zinc-blende HgSe (F-43m) was studied in BEEF-vdW, where its G (polycrystalline average) equals 11.5 GPa, its E_iso equals 31.2 GPa, its effective isotropic Poisson ratio equals 0.358, its elastic constant C11 equals 44.5 GPa, its elastic constant C12 equals 32.6 GPa and its elastic constant C13 equals 32.6 GPa. In the lab, it shows a shear modulus of 14.8 GPa (isotropic average of measured elastic constants), a Poisson's ratio of 0.361 (isotropic average of measured elastic constants), a C11 of 69 GPa (0 K, 10 MHz ultrasonic pulse-echo) and a C12 of 44 GPa (cubic). Within RPBE, dhcp lanthanum (P6₃/mmc) is found to have a G (polycrystalline average) of 14.5 GPa, an E_iso of 36.0 GPa, an effective isotropic Poisson ratio of 0.243, an elastic constant C11 of 44.1 GPa, an elastic constant C12 of 16.1 GPa and an elastic constant C13 of 10.6 GPa. In experiments on it, the shear modulus is 14.9 GPa (dhcp), the Young's modulus is 38 GPa (dhcp) and the Poisson's ratio is 0.28 (α, dhcp). Within LDA, rock-salt rubidium chloride (Fm-3m) is found to have a G (polycrystalline average) of 9.77 GPa, an E_iso of 25.5 GPa, an effective isotropic Poisson ratio of 0.306, an elastic constant C11 of 53.6 GPa, an elastic constant C12 of 6.0 GPa and an elastic constant C13 of 6.0 GPa. In experiments on it, the shear modulus is 7.5 GPa (cubic, 293 K, polycrystalline average calculated from single-crystal elastic data), the Young's modulus is 21 GPa (cubic, polycrystal, 293 K), the Poisson's ratio is 0.295 (rock salt, 298 K, Hill average of single-crystal elastic constants, ultrasonic pulse), the C11 is 37.49 GPa (single crystal, 259 K) and the C12 is 6.1 GPa (rock salt, single crystal). monticellite (calcium magnesium orthosilicate) (Pnma) was studied in SCAN, where its G (polycrystalline average) equals 60.8 GPa, its E_iso equals 154 GPa, its effective isotropic Poisson ratio equals 0.271, its elastic constant C11 equals 158 GPa, its elastic constant C12 equals 80.3 GPa and its elastic constant C13 equals 63.5 GPa. As measured, it has a shear modulus of 55.2 GPa (monticellite (olivine), single crystal, 298 K, isotropic average). sperrylite (platinum diarsenide) was studied in rev-vdW-DF2, where its G (polycrystalline average) equals 86.3 GPa, its E_iso equals 215 GPa, its effective isotropic Poisson ratio equals 0.245, its elastic constant C11 equals 300 GPa, its elastic constant C12 equals 61.2 GPa and its elastic constant C13 equals 61.2 GPa. Within RPBE, lithium gallate (LiGaO₂) (Pna2₁) is found to have a G (polycrystalline average) of 46.5 GPa, an E_iso of 117 GPa, an effective isotropic Poisson ratio of 0.252, an elastic constant C11 of 156 GPa, an elastic constant C12 of 57.2 GPa and an elastic constant C13 of 41.1 GPa. CdI2-type cobalt(II) bromide was studied in PBE0, where its G (polycrystalline average) equals 6.01 GPa, its E_iso equals 15.0 GPa, its effective isotropic Poisson ratio equals 0.249, its elastic constant C11 equals 58.7 GPa, its elastic constant C12 equals 18.6 GPa and its elastic constant C13 equals 0.7 GPa. Within vdW-DF2, rock-salt sodium bromide is found to have a G (polycrystalline average) of 12.5 GPa, an E_iso of 31.3 GPa, an effective isotropic Poisson ratio of 0.256, an elastic constant C11 of 42.9 GPa, an elastic constant C12 of 10.6 GPa and an elastic constant C13 of 10.6 GPa. In the lab, it shows a shear modulus of 11.6 GPa, a Young's modulus of 28 GPa (cubic, polycrystal, 293 K), a Poisson's ratio of 0.26, a C11 of 39.7 GPa (cubic, single crystal, 300 K) and a C12 of 10.01 GPa (cubic, single crystal, 300 K). Within AM05, CsCl-type LaAg (Pm-3m) is found to have a G (polycrystalline average) of 14.9 GPa, an E_iso of 41.1 GPa, an effective isotropic Poisson ratio of 0.376, an elastic constant C11 of 65.3 GPa, an elastic constant C12 of 50.3 GPa and an elastic constant C13 of 50.3 GPa. In the lab, LaAg (Pm-3m) shows a C11 of 60.3 GPa (270 K, elastic constant measurement) and a C12 of 43.2 GPa (270 K, elastic constant measurement). Within rVV10, bismuthinite (bismuth sulfide) (Pnma) is found to have a G (polycrystalline average) of 16.5 GPa, an E_iso of 43.0 GPa, an effective isotropic Poisson ratio of 0.306, an elastic constant C11 of 45.7 GPa, an elastic constant C12 of 24.9 GPa and an elastic constant C13 of 22.3 GPa. When it is measured, the Young's modulus is 41.5 GPa. Within rVV10, molybdenum (Mo) is found to have a G (polycrystalline average) of 119 GPa, an E_iso of 308 GPa, an effective isotropic Poisson ratio of 0.297, an elastic constant C11 of 448 GPa, an elastic constant C12 of 156 GPa and an elastic constant C13 of 156 GPa. Experimentally, it has a shear modulus of 125.1 GPa (ultrasonic interferometry), a Young's modulus of 320 GPa (fiber), a Poisson's ratio of 0.32 (isotropic), a C11 of 460 GPa (bcc) and a C12 of 176 GPa (bcc, single crystal, 298 K). Within LAK, dinickel silicide (Ni₂Si) (Pnma) is found to have a G (polycrystalline average) of 64.8 GPa, an E_iso of 174 GPa, an effective isotropic Poisson ratio of 0.346, an elastic constant C11 of 184 GPa, an elastic constant C12 of 154 GPa and an elastic constant C13 of 152 GPa. When it is measured, the Young's modulus is 160.88 GPa. Within vdW-DF2, Nb (Im-3m) is found to have a G (polycrystalline average) of 21.9 GPa, an E_iso of 62.7 GPa, an effective isotropic Poisson ratio of 0.433, an elastic constant C11 of 216 GPa, an elastic constant C12 of 125 GPa and an elastic constant C13 of 125 GPa. Measurements on it find a shear modulus of 37.5 GPa (bcc), a Young's modulus of 105 GPa (bcc, 298 K), a Poisson's ratio of 0.38 (bcc, 293 K), a C11 of 246 GPa (bcc) and a C12 of 134 GPa (cubic, single crystal, 298 K). chrome carbide (Cr₃C₂) (Pnma) was studied in HSEsol, where its G (polycrystalline average) equals 183 GPa, its E_iso equals 435 GPa, its effective isotropic Poisson ratio equals 0.190, its elastic constant C11 equals 360 GPa, its elastic constant C12 equals 138 GPa and its elastic constant C13 equals 130 GPa. When Cr3C2 (Pnma) is measured, the shear modulus is 182 GPa (polycrystal, ultrasonic interferometry), the Young's modulus is 386 GPa (Cr3C2 type) and the Poisson's ratio is 0.28. BaTiSi3O9 (P-6c2) was studied in HSE06, where its G (polycrystalline average) equals 62.4 GPa, its E_iso equals 159 GPa, its effective isotropic Poisson ratio equals 0.277, its elastic constant C11 equals 195 GPa, its elastic constant C12 equals 66.9 GPa and its elastic constant C13 equals 82.2 GPa. TiBe12 (I4/mmm) was studied in MS2, where its G (polycrystalline average) equals 140 GPa, its E_iso equals 310 GPa, its effective isotropic Poisson ratio equals 0.104, its elastic constant C11 equals 364 GPa, its elastic constant C12 equals -0.9 GPa and its elastic constant C13 equals 34.3 GPa. In experiments on it, the shear modulus is 128 GPa (D2b), the Young's modulus is 282 GPa (D2b) and the Poisson's ratio is 0.099 (D2b). corundum-type titanium(III) oxide (R-3c) was studied in PBE+D3, where its G (polycrystalline average) equals 88.0 GPa, its E_iso equals 234 GPa, its effective isotropic Poisson ratio equals 0.327, its elastic constant C11 equals 343 GPa, its elastic constant C12 equals 170 GPa and its elastic constant C13 equals 169 GPa. In experiments on Ti2O3 (R-3c), the shear modulus is 93.92 GPa (α-Al2O3 type, 300 K, Hill average of single-crystal constants, ultrasonic pulse) and the Poisson's ratio is 0.302 (α-Al2O3 type, 296 K, Hill average of single-crystal constants, ultrasonic pulse). CuH (P63mc) was studied in PBE, where its G (polycrystalline average) equals 33.2 GPa, its E_iso equals 90.4 GPa, its effective isotropic Poisson ratio equals 0.363, its elastic constant C11 equals 153 GPa, its elastic constant C12 equals 88.5 GPa and its elastic constant C13 equals 88.2 GPa. mullite-type BiMn₂O₅ was studied in revTPSS, where its G (polycrystalline average) equals 71.5 GPa, its E_iso equals 185 GPa, its effective isotropic Poisson ratio equals 0.296, its elastic constant C11 equals 171 GPa, its elastic constant C12 equals 107 GPa and its elastic constant C13 equals 101 GPa. Within SCAN, Ta₄AlC₃ (P6₃/mmc) is found to have a G (polycrystalline average) of 156 GPa, an E_iso of 389 GPa, an effective isotropic Poisson ratio of 0.245, an elastic constant C11 of 487 GPa, an elastic constant C12 of 146 GPa and an elastic constant C13 of 148 GPa. In the lab, it shows a shear modulus of 132 GPa (β, 413 MAX phase), a Young's modulus of 324 GPa and a Poisson's ratio of 0.23 (β). B1 yttrium monosulfide was studied in optB86b-vdW, where its G (polycrystalline average) equals 46.0 GPa, its E_iso equals 120 GPa, its effective isotropic Poisson ratio equals 0.302, its elastic constant C11 equals 252 GPa, its elastic constant C12 equals 25.5 GPa and its elastic constant C13 equals 25.5 GPa. Experiment gives YS (Fm-3m) a shear modulus of 48.88 GPa (NaCl type, polycrystal), a Young's modulus of 125.5 GPa (single crystal, isotropic average of ultrasonic single-crystal elastic constants), a Poisson's ratio of 0.284 (single crystal, isotropic average of ultrasonic single-crystal elastic constants), a C11 of 250 GPa and a C12 of 20 GPa. pyrite-type NiS2 (Pa-3) was studied in vdW-DF3-opt2, where its G (polycrystalline average) equals 48.7 GPa, its E_iso equals 127 GPa, its effective isotropic Poisson ratio equals 0.302, its elastic constant C11 equals 159 GPa, its elastic constant C12 equals 80.7 GPa and its elastic constant C13 equals 80.7 GPa. Within vdW-DF-cx, pyrochlore lanthanum zirconate is found to have a G (polycrystalline average) of 86.8 GPa, an E_iso of 222 GPa, an effective isotropic Poisson ratio of 0.279, an elastic constant C11 of 275 GPa, an elastic constant C12 of 114 GPa and an elastic constant C13 of 114 GPa. As measured, La2Zr2O7 (Fd-3m) has a shear modulus of 94.2 GPa (pyrochlore, ceramic, 298 K, fully dense value, ultrasonic pulse-echo), a Young's modulus of 236.2 GPa (polycrystal, 95.5% dense, pulse-echo) and a Poisson's ratio of 0.28. scheelite-type lead tungstate was studied in revTPSS, where its G (polycrystalline average) equals 24.7 GPa, its E_iso equals 66.3 GPa, its effective isotropic Poisson ratio equals 0.344, its elastic constant C11 equals 109 GPa, its elastic constant C12 equals 67.2 GPa and its elastic constant C13 equals 50.2 GPa.